Simulation summary

compound & space group & method & result & experiment \\
\hline
(331) fcc gold surface & - & DFT-r2SCAN & WF 5.0 eV & Au (Fm-3m): work function = 5.3 eV (approximate value) \\
potassium ozonide & I4/mcm & DFT-r2SCAN & heat of formation -0.7 eV per atom & formation enthalpy = -260.2 kJ/mol, or -0.6742 eV/atom (298 K) \\
VO2 & P-1 & DFT-HSE06 & calculated minimum direct energy gap 2.27 eV; volumetric mass density 4.04 g/cm^3; signed distance to the hull of all other phases (positive above) -37 meV atom⁻¹ & VO2 (monoclinic, P21/c): density = 4.65 g/cm³ (X-ray density) \\
Y3GeN2 & P63/mmc & r²SCAN+rVV10 & volumetric mass density 5.80 g/cm^3; signed distance to the hull of all other phases (positive above) 108 meV atom⁻¹; E_coh per atom 6.03 eV per atom; Fermi-level density of states 0.17 per eV per atom & - \\
Na4MgS6C6N6 & P-31c & DFT-r2SCAN & volumetric mass density 1.74 g/cm^3; signed distance to the hull of all other phases (positive above) 93 meV atom⁻¹; E_coh per atom 4.68 eV per atom & - \\
FeMgCsF6 & Imma & r²SCAN+U & magnetic moment per atom 0.0 μB per atom & - \\
TiPo & P63/mmc & DFT-r2SCAN & magnetic moment per atom 0.0 μB per atom & - \\
Co5Ge & Cmmm & DFT-r2SCAN & heat of formation 0.0 eV per atom & - \\
Ba2V3O9 & P21 & DFT-HSE06 & calculated band gap E_g 3.3 eV & - \\
Pt4NaSi3 & P4/mmm & DFT-r2SCAN & heat of formation -0.7 eV per atom & - \\
boron nitride & Fm-3m & DFT-r2SCAN & incompressibility 397 GPa & BN (zinc blende, F-43m): bulk modulus = 400 GPa (Brillouin scattering) \\
Ca2Nb2O7 & P21 & DFT-r2SCAN & volumetric mass density 4.49 g/cm^3; signed distance to the hull of all other phases (positive above) -20 meV atom⁻¹; E_coh per atom 6.56 eV per atom & density = 4.39 g/cm³ \\